Within HSE06+D3(BJ), AlSH (P1) is found to have a highest zone-centre vibration of the computed cell of 4313 cm⁻¹. Within HSE03, HgCd2MgTe4 (Amm2) is found to have a calculated band gap of 1.0 eV. Within GAM, NiAs-type NbS (started as NiAs type) is found to have a calculated band gap of 0.0 eV. Within GGA-PBEsol, NbHfCSb (P63mc) is found to have a bulk modulus of 170 GPa. Within evGW0@r2SCAN, Ba2ZrGeO6 (Fm-3m) (on the lattice of Ba2ZrSnO6) is found to have a calculated band gap of 5.1 eV. Within HLE16, ZnCdS2 (P3m1) (+2% biaxial strain in the (0001) plane, other dimensions held) is found to have a calculated smallest direct gap of 2.800 eV. Within GGA-PBEsol, Sr2Ge (Fm-3m) is found to have a bulk modulus of 30 GPa. Within HSE12, AlK2H5 (P4/mmm) is found to have a volume of 15 Å³/atom. Within r²SCAN, Sn2Ge5Si (R3m) is found to have a volume of 25 Å³/atom. RuLiBr6 (R-3) was studied in HSE (remark: not the ground state), where its magnetic moment equals 0.4 μB/atom. Within HSE03, ScAgMgTe3 (Cm) (remark: doubtful) is found to have an electron effective mass of 1.28 m_e. In experiments on ZrO2 (P21/c), the volume is 11.73 Å³/atom (298 K, diffraction). Within PET-MAD-S 1.6 (machine-learned potential), rutile-type ZrO2 is found to have a volume of 13 Å³/atom. Within DFT-LDA, TiNa2Rb2Se4 (C222) is found to have an electron effective mass of 1.55 m_e. C11b AlCr2 (I4/mmm) (+0.8% biaxial strain in the (110) plane) was studied in HISS, where its volume equals 12 Å³/atom. Nb2GaC (R-3m) was studied in GGA-PBEsol, where its formation energy equals -0.5 eV/atom. MgGeN2 (R3m) was studied in GGA-PBEsol, where its volume equals 12 Å³/atom. Y3AgO6 (P2/m) was studied in r²SCAN, where its calculated band gap equals 1.3 eV. Within GGA-PBEsol, Hg2MgS3 (Cc) (+2.4% uniaxial strain along [010]) (remark: without LO-TO splitting) is found to have a highest zone-center phonon of 338 cm-1. Within r²SCAN, AgRuNb2 (P4/mmm) (on the lattice of Nb2RuNi) is found to have a lowest optical phonon at the zone centre (negative if imaginary) of 164.5 cm⁻¹. BaCdIn3 (I4mm) was studied in GGA-PBEsol, where its lowest optical phonon at the zone centre (negative if imaginary) equals 40.71 cm⁻¹, its resistivity from phonons at 300 K (in the basal plane) equals 17.85 μΩ cm, its resistivity from phonons at 300 K (along c) equals 36.60 μΩ cm, its electron-phonon coupling constant λ equals 0.448 and its electrons' mean free path at 300 K equals 8.520 nm. As measured, unstrained FeB (Pnma) has an ordered moment of 1.1 μB (for Fe, 4 K, magnetisation). Within rVV10+SOC, FeB (Cmcm) (+4.5% shear strain between [100] and [001]) is found to have a density of states within about 0.2 eV of the Fermi level of 0.752 states/eV per atom, a largest spin moment on one atom of 1.494 μB and a largest orbital moment on one atom, in size of 0.026 μB. When unstrained PdScSb (F-43m) is measured, the band gap is 0.23 eV. Within PBEsol+DMFT, half-Heusler PdScSb (+0.5% biaxial strain in the (001) plane) is found to have a calculated band gap of 0.0 eV. Within DFT-LDA, LiBiH6 (P312) is found to have a volume of 9 Å³/atom. Within vdW-DF, Pb2Zn2Se3Te (C2) is found to have a formation energy of -0.5 eV/atom.